DFT results

| Crystal | Space group | System | lab value | Theory | Remark | Calculated Eg [eV] |
|---|---|---|---|---|---|---|
| A-type yttria | P-3m1 | - | Y2O3 (Ia-3): band gap = 5.7 eV | PBE0@PBE | - | 6.72 |
| Pb3Sn3S5Se | Cm | -4.5% biaxial strain in the (001) plane, other dimensions held | - | DFT-LDA | - | 0.00 |
| ordered PtSi0.5Ge0.5 | Pmc21 | under uniaxial strain of +0.75% in the [100] direction | - | DFT (PBEsol) | - | 0.00 |
| ordered Ta0.75Nb0.25Ru | I4/mmm | external pressure of 16 GPa | - | DFT (r2SCAN) | - | 0.00 |
| HfMo2N3 | P-3m1 | - | - | RPBE | - | 0.00 |
| NaSb | P4/mmm | in the unit cell of NaPb | unstrained NaSb (P21/c): band gap = 0.82 eV | PW91 | - | 0.00 |
| BaCu2Se2 | I4/mmm | - | BaCu2Se2 (Pnma): band gap = 1.8 eV (powder, 295 K, diffuse reflectance) | GW (G0W0@PBE) | doubtful: the step to a band edge, which was taken from another method's bands, may not hold here | 0.70 |
| MgCr2O4 | I41/amd | - | MgCr2O4 (Fd-3m): band gap = 3.1 eV (nanostructure) | DFT (PBEsol) | - | 1.37 |